First-principles data

ordered TiSi0.75Ge0.25 (space group No. 10), +1% isotropic strain within the (100) plane by WC -> average DOS within approximately ±0.2 eV of the Fermi level 0.532 states/eV per atom
B2 In2 Mo1 (space group No. 44) by PBEsol -> average DOS within approximately ±0.2 eV of the Fermi level 0.317 states/eV per atom
Cd1 O2 Pb1 (space group No. 129) by PBE (remark: doubtful) -> hole eff. mass (directional harmonic avg.) 0.987 m_0
blue gold (AuIn2), +1% (001) biaxial strain, out-of-plane dimension fixed by PBE -> average DOS within approximately ±0.2 eV of the Fermi level 0.354 states/eV per atom, average band velocity magnitude at E_F 11.42 10⁵ m/s, E_strain 1.766 meV/atom, ⟨σ_∥⟩ (tension positive) 1.118 GPa
Cu6 Ir1 Pt1 (space group No. 187) by MACE-MPA-0 (machine-learned potential) -> E_form 0.0 eV/atom
LN (LiNbO3) (space group No. 63) by PBE -> volume 14 Å³/atom; vs expt.: LiNbO3 (R3c): volume 10.55 Å³/atom (diffraction)
RuIr3Sn4 (space group R3) by PET-OMat-S (machine-learned potential) -> G_H 49.46 GPa, E_VRH 135.3 GPa, C11 237.4 GPa, C12 139.2 GPa, C13 139.4 GPa, C33 226.8 GPa
O6 Ru1 Sn1 Sr2 (space group No. 123) by HSE06 -> theoretical band gap 0.0 eV